First-principles data

BaPbF2Cl2 (R-3m)
functional: GGA-PBE
theoretical bandgap: 3.57 eV

zincblende InN
functional: LDA+SOC
theoretical bandgap: 0.00 eV
lab value: band gap 0.61 eV (zincblende, direct)

rock-salt CsCl (Fm-3m), +0.5% uniaxial strain along [111]
functional: GW (G₀W₀@PBE)
theoretical bandgap: 7.58 eV
lab value: unstrained CsCl (Pm-3m): band gap 8.3 eV

WSTe (Cm), -1.6% uniaxial strain along [100]
functional: r²SCAN+D3(BJ)
theoretical bandgap: 0.93 eV

Mn2AuZn (P4/mmm), +0.75% uniaxial strain along [110]
functional: GGA-PBE
remark: not the ground state
theoretical bandgap: 0.00 eV

GeO4Si (Cc, No. 9)
functional: HSE
theoretical bandgap: 5.91 eV

H2O (C2221, No. 20)
functional: rev-vdW-DF2
theoretical bandgap: 4.96 eV
lab value: H2O (ice, P63/mmc): optical gap 7.4 eV (ultraviolet absorption edge)

Se8SiSn3 (P-3m1, No. 164)
functional: HSE06@PBE
remark: doubtful: the step to a band edge, which was taken from another method's bands, may not hold here
theoretical bandgap: 0.84 eV

rhombohedral AlBiO3, +2% (0001) biaxial strain
functional: r²SCAN
theoretical bandgap: 3.36 eV

HfPtS2Se2 (P2/m, No. 10), strained +3.38% in shear between [001] and [010]
functional: GW (G₀W₀@PBE)
theoretical bandgap: 1.11 eV

Mo2S3Se (P3m1, No. 156)
functional: rev-vdW-DF2
theoretical bandgap: 0.77 eV
lab value: Mo2S3Se (alloy, P63/mmc): optical gap 1.79 eV (1 layer, photoluminescence)

Ba2LaAg5S6 (C2/m), -1.2% biaxial strain in the (001) plane
functional: HSE06@PBE
theoretical bandgap: 2.30 eV

Cd6SSe2Te3 (P3m1, No. 156), in the unit cell of Hg6SSe2Te3
functional: B3LYP
theoretical bandgap: 1.16 eV

MoSe4W (Cc, No. 9)
functional: PBE0@PBE
theoretical bandgap: 2.05 eV
lab value: Mo0.5W0.5Se2 (monolayer, P63/mmc): optical gap 1.57 eV (monolayer, 300 K, photoluminescence)

SSe2Sn2Te (P3m1, No. 156), -1% (0001) biaxial strain
functional: PBE+D3(BJ)
theoretical bandgap: 0.00 eV

ScGaAl2N4 (Pm), -0.8% biaxial strain in the (001) plane
functional: HSE
theoretical bandgap: 4.39 eV

CdZnTe2 (Cm), +1.5% biaxial strain in the (001) plane
functional: optB88-vdW
theoretical bandgap: 0.82 eV

wolframite-type NiO4W, uniaxial [100] strain of +2%
functional: B3LYP
remark: not the ground state
theoretical bandgap: 3.54 eV
lab value: unstrained NiO4W (wolframite, P2/c): band gap 2.97 eV

Ga4SeS3 (P3m1), -1.6% biaxial strain in the (0001) plane
functional: HSE06@PBE
theoretical bandgap: 2.25 eV

Ge4SSe7 (C2, No. 5), +1.5% (010) biaxial strain
functional: PBE+D3(BJ)
theoretical bandgap: 1.81 eV

Ge2N2O (Cmc21, No. 36), -2.4% (100) biaxial strain
functional: GGA-PBE
theoretical bandgap: 2.56 eV

GeS8Sb4Sn, two-dimensional structure
functional: HSE06@PBE
remark: doubtful: the step to a band edge, which was taken from another method's bands, may not hold here
theoretical bandgap: 0.44 eV

In2NSb (R3m, No. 160), uniaxial [11-20] strain of -0.75%
functional: r²SCAN
theoretical bandgap: 0.00 eV

galena (PbS)
functional: GW (G₀W₀@PBE)
theoretical bandgap: 0.61 eV
lab value: band gap 0.42 eV (NaCl type, 300 K, direct)

rutile (O2Ti), -0.5% (001) biaxial strain
functional: GW (G₀W₀@PBEsol)
theoretical bandgap: 3.20 eV
lab value: unstrained O2Ti (rutile, P42/mnm): band gap 3.0 eV (bulk)

Mo3Se4Te4W (P-6m2, No. 187), -1% (0001) biaxial strain
functional: rev-vdW-DF2
remark: doubtful: the gap is so narrow that the bands may be crossed or inverted
theoretical bandgap: 0.05 eV

Ge9Si (I-4m2, No. 119), +1.2% (001) biaxial strain
functional: HSE
theoretical bandgap: 0.73 eV

AgPd2FeO4 (C2/m), -3% biaxial strain in the (001) plane, other dimensions held
functional: GGA-PBEsol
theoretical bandgap: 0.00 eV

NbTi5 (Pmmm, No. 47), -2.4% (010) biaxial strain
functional: optB88-vdW
theoretical bandgap: 0.00 eV

AgAlOSe (R3m, No. 160)
functional: PBE+D3(BJ)
theoretical bandgap: 0.00 eV

Sc2InAlN4 (P3m1)
functional: DFT-LDA
theoretical bandgap: 1.96 eV

BaAl2B2O7 (R32), -1.5% biaxial strain in the (0001) plane
functional: HSE06@PBE
theoretical bandgap: 6.44 eV
lab value: unstrained BaAl2B2O7 (R32): optical gap 6.19 eV